DFT results

r²SCANh predicts that Cu₁₂GeSe₂₄Si₆Sr₅ (C2, monoclinic) has a calculated band gap of 2.00 eV.
HSE gives Cd₂N₃Sb (Cmc2₁, orthorhombic) a calculated band gap of 0.90 eV.
HSE predicts that FHMg₇O₇ (P3̄m1, trigonal) has a calculated band gap of 6.45 eV.
r²SCAN+U gives Cr₃O₁₆Sb₅ (C2/c, monoclinic) a calculated band gap of 2.38 eV.
HSE predicts that CuGa₂HO₄ (P2₁/c, monoclinic) has a calculated band gap of 2.84 eV.
DD-r²SCANH with spin-orbit coupling gives Cl₄ReSeTe (I4̄, tetragonal) a calculated band gap of 3.69 eV.
HSE06 with spin-orbit coupling gives CuO₃Ta (R3̄c, rhombohedral) a calculated band gap of 2.06 eV. As measured, CuO3Ta (R-3c) has a band gap of 2.23 eV (powder, diffuse reflectance).
TASK predicts that AlLa₂O₆Rh (P2₁/m, monoclinic) has a calculated band gap of 1.24 eV.
HSE gives Ba₃BiGe₃O₁₄RbZn₂ (P2₁, monoclinic) a calculated band gap of 2.85 eV.
HSE gives Bi₂RbSe₄Tl (R3̄m, rhombohedral) a calculated band gap of 0.97 eV.
r²SCAN predicts that Ga₃N₇O₁₉ (R3, rhombohedral) has a calculated band gap of 2.63 eV.
LDA gives GaIr₄Ta₃ (C2/m, monoclinic) a calculated band gap of 0.00 eV.
r²SCAN+rVV10 gives Os2VGe (Fm-3m) a calculated band gap of 0.00 eV.
r²SCAN predicts that AsBSi₂ (I4̄2d, tetragonal) has a calculated band gap of 0.27 eV.
HSE predicts that BiGa₂LaO₆ (Cmc2₁, orthorhombic) has a calculated band gap of 4.43 eV.
HSE gives BiHf₁₆O₄₄Ti₅ (P1, triclinic) a calculated band gap of 2.19 eV.
r²SCAN+rVV10 predicts that LiGeSi2As3 (Pnma) has a calculated band gap of 1.25 eV.
HSEsol predicts that Ca2Bi3SbO12 (P312) has a calculated band gap of 3.19 eV.
HSE predicts that BeCN2 (I-4m2) has a calculated band gap of 5.02 eV.
HSE gives MnO₆PdTe (P3̄1c, trigonal) a calculated band gap of 2.68 eV.
r²SCAN gives B₃Fe (Pmm2, orthorhombic) a calculated band gap of 0.00 eV.
HSE predicts that CaZrO3 (R-3) has a calculated band gap of 6.53 eV.
DD-r²SCANH with spin-orbit coupling gives Ba7I2F12 (I4/mmm) a calculated band gap of 6.52 eV.
HSEsol gives Sn2GeS3 (Pnma) a calculated band gap of 1.02 eV.